At the HSE level, a freestanding sheet of rhombohedral CdCl2 [R-3m] (2 layers thick) shows a calculated lowest direct bandgap of 4.970 eV. Experiment gives bulk CdCl2 (R-3m) a band gap of 6.4 eV (single crystal, near-normal-incidence reflectance).